First-principles data

GGA-PBEsol gives Mn5Fe2Co3 (P4/mmm) a V/N of 10.9 Å^3/atom.
PET-OMat-S (machine-learned potential) gives Ti3Ga4 (Immm) an E_f of -0.38 eV per atom.
r²SCAN+SOC gives Hf2Zr2Se7Te (Cm) (remark: doubtful: it includes the strain energy of another functional's geometry) an E_f of -1.49 eV per atom.
GGA-PBEsol predicts that In4NPSb2 (R3m) (under biaxial strain of -3% in the (0001) plane) has a V/N of 26.0 Å^3/atom.
SevenNet-l3i5 (machine-learned potential) predicts that SnMn3STe3 (P3m1) (remark: without LO-TO splitting) has a maximum zone-center phonon frequency (no LO-TO splitting) of 255 cm^-1.
HSE predicts that KNaUCl6 (Cm) has a largest single-site spin moment (m_max) of 2.018 Bohr magnetons.
PET-OMat-S (machine-learned potential) predicts that Ga5NAs4 (Imm2) has a lowest ω_opt(Γ) (< 0 if imaginary) of 60.26 cm^-1.
r²SCAN predicts that Na2MnSnTe4 (P-4) (remark: doubtful: it relaxed to a cell whose proportions differ from the given one's by over 8%) has a photon energy at which the absorption coefficient reaches 10 μm⁻¹ of 1.812 eV, a reflectance R at λ = 589 nm of 24.10 %, a 589 nm refractive index of 2.804, a k at 589 nm of 0.554, a 193 nm refractive index of 1.632 and a k at 193 nm of 1.906.
GGA-PBEsol predicts that chalcopyrite ZnSnP2 (I-42d) (+1% biaxial strain in the (110) plane) has a strain energy Es of 1.965 meV per atom and a mean in-plane stress σ∥ (positive = tensile) of 1.493 GPa.
optB88-vdW predicts that Ta4Au (Fmmm) (+1.6% biaxial strain in the (001) plane) has a computed electronic band gap of 0.00 eV.
PET-OMat-S (machine-learned potential) gives TiMo4Co (C2/m) an E_f of 0.04 eV per atom.
r²SCAN gives Au7AgCuSn3 (Imm2) (uniaxial [010] strain of +2.4%) a N(E) within ~0.4 eV of EF of 0.296 states/eV per atom, a strain energy Es of 1.377 meV per atom and an axial stress under uniaxial loading (tensile positive) of 0.972 GPa.
HISS predicts that Nb3Fe8Zn (P3m1) (remark: not the ground state) has a net spin moment of 1.52 μB/atom.
r²SCAN gives Rh (Cmcm) a V/N of 14.0 Å^3/atom. When Rh (Fm-3m) is measured, the volume is 13.75 Å³/atom (diffraction).
HSE gives Ag3Mn3VS8 (R-3m) (under biaxial strain of +0.75% in the (0001) plane) a computed electronic band gap of 0.00 eV.
MGGAC gives Mn2Sn (P-62m) (magnetic ordering: ferromagnetic) a N(E) within ~0.2 eV of EF of 0.602 states/eV per atom, a spin polarisation of the electronic states near the Fermi level of -31.85 % and a largest single-site spin moment (m_max) of 3.667 Bohr magnetons.
PET-MAD-S 1.6 (machine-learned potential) predicts that CsSbF4 (C2) (remark: without LO-TO splitting) has a maximum zone-center phonon frequency (no LO-TO splitting) of 515 cm^-1.
EV93 gives Ir2AuCu21 (P2/m) a N(E) within ~0.4 eV of EF of 0.458 states/eV per atom.
GGA-PBEsol predicts that Al3S4 (C2/m) has a V/N of 17.3 Å^3/atom.
HSE gives B11 TiAu (P4/nmm) (under biaxial strain of -1% in the (001) plane) a N(E) within ~0.2 eV of EF of 0.375 states/eV per atom and a mean carrier speed at the Fermi energy of 5.996 10⁵ m/s.
HSE06+D3 gives CHN5O3 (Cc) (-2.4% uniaxial strain along [001]) (remark: doubtful) a mh* (harmonic average over directions) of 4.639 m0.
rev-vdW-DF2 predicts that Nb2Sn2S7Se (P3m1) has a V/N of 21.1 Å^3/atom.
MS1 predicts that KAg3CdC6N6 (P312) has a computed minimum direct energy gap of 2.770 eV.
r²SCAN gives ordered Mg0.75Cd0.25F2 (Cmmm) (under biaxial strain of -1.5% in the (100) plane) a me* of 0.58 m0.
r²SCAN predicts that Ca3HfTiO7 (I4mm) has a computed electronic band gap of 2.18 eV.
r²SCAN gives Ta2FeSi2 (P4/mbm) (under 4 GPa pressure) a unit-cell parameter a of 5.857 Å, a unit-cell parameter c of 4.042 Å, a theoretical density of 11.35 g/cm³, a mean nearest-neighbour (NN) spacing of 2.388 Å, a shortest bond length from Fe to its first coordination sphere of 2.255 Å and a longest Fe–neighbour distance in the first coordination sphere of 2.255 Å.
MACE-MPA-0 (machine-learned potential) predicts that Pt2NiAgCu8 (P2/m) (remark: without LO-TO splitting) has a maximum zone-center phonon frequency (no LO-TO splitting) of 230 cm^-1.
HSE gives Co2Au10InSn3 (Cm) (magnetic ordering: ferromagnetic) (remark: doubtful: it relaxed to a cell whose proportions differ from the given one's by over 8%) a V/N of 18.2 Å^3/atom.
HSE06+BSE predicts that 4H-SnS2 (uniaxial [11-20] strain of +2%) has a median optical transition energy of 5.548 eV.
rVV10 predicts that C2H4P4 (Cc) (at 3 GPa) has a mh* (harmonic average over directions) of 1.762 m0.
GGA-PBEsol gives Nb2PbC (P63/mmc) a N(E) within ~0.2 eV of EF of 0.417 states/eV per atom.
revTPSS predicts that Hf5AlC2 (P-6m2) (remark: doubtful: it includes the strain energy of another functional's geometry) has an E_f of -0.68 eV per atom.